{"formula": "t-VLaO4", "xc": "DD-RSH-CAM with spin-orbit coupling", "computed band gap [eV]": 6.25, "experimental value": "VLaO4 (P21/c): optical gap = 3.4 eV (roughly, from a Tauc plot that assumes an indirect gap, at room temperature, by diffuse reflectance, on a polycrystal)"}
{"formula": "NaLaPb2", "sg": "P4/mmm", "case": "(111) surface", "xc": "DFT-LDA", "surface energy [J/m2]": 0.71}
{"formula": "Sr4PtO6", "sg": "R-3c", "case": "(11-20) surface", "xc": "r2SCAN meta-GGA", "surface energy [J/m2]": 0.92}
{"formula": "Y27SbN26", "sg": "Fm-3m, #225", "xc": "HSE06 hybrid DFT", "volume [Å³/atom]": 15.1}